When Fm-3m Th(100) on P42/nmc HgI2(001) is calculated with r2SCAN+rVV10, the minimum atom–atom distance between film and substrate is 3.25 Å and the potential step due to the interface dipole is -0.83 eV.
We ran r2SCAN on BeTe [F$\bar{4}$3m, cubic] (remark: a coarse k-mesh leaves it low) and found that its optical dielectric constant is 6.8. Experiment gives BeTe (F-43m) an electronic permittivity of 6.9.
We ran r2SCAN+rVV10 on NbP (103) grown on cubic C (100) and found that its minimum atom–atom distance between film and substrate is 1.84 Å and its potential step due to the interface dipole is -0.66 eV.
We ran r2SCAN+rVV10 on K$_{2}$MgH$_{4}$ (001) grown on Nd$_{2}$O$_{2}$S (01$\bar{1}$1) and found that its work of separation is 0.50 J/m^2, its minimum atom–atom distance between film and substrate is 2.67 Å and its potential step due to the interface dipole is -1.24 eV.
We ran r2SCAN+rVV10 on cubic CdSe (110) on BaSnF₆ (01-12) and found that its work of separation is 0.33 J/m^2, its minimum atom–atom distance between film and substrate is 2.37 Å and its potential step due to the interface dipole is 0.12 eV.
When Sn (110) grown on Fe$_{3}$Al (100) is calculated with r2SCAN+rVV10, the work of separation is 2.72 J/m^2, the minimum atom–atom distance between film and substrate is 2.66 Å and the contact potential is 0.51 eV.
When LaScO$_{3}$ (001) grown on Ag (110) is calculated with r2SCAN+rVV10 (remark: this method missed its lab check), the out-of-plane static ε$_{r}$ of the film is 29.9.
We ran r2SCAN with HSE06 band edges on an In/amorphous Al$_{2}$O$_{3}$ gate stack (remark: a learned potential made the glass; doubtful) and found that its p-type Schottky barrier height is 4.498 eV.
When hexagonal C (0001) grown on RuSi (110) is calculated with r2SCAN+rVV10, the minimum atom–atom distance between film and substrate is 3.13 Å and the potential step due to the interface dipole is -0.99 eV.
We ran r2SCAN on Ru on diamond (111) and found that its interfacial energy is 4.05 J/m^2.
When VB$_{2}$ (10$\bar{1}$1) grown on MgAu (111) is calculated with r2SCAN+rVV10, the work of separation is 2.00 J/m^2, the minimum atom–atom distance between film and substrate is 2.22 Å and the contact potential is 0.33 eV.
We ran HSE06 on Sb in place of Si at the interface of Ti5Si3(10-11) on Si(001) (1.69×10¹⁴ per cm²) (remark: an idealized interface; the same calculation in r2SCAN failed its lab check) and found that its n-SBH shift relative to the undoped interface is -0.04 eV.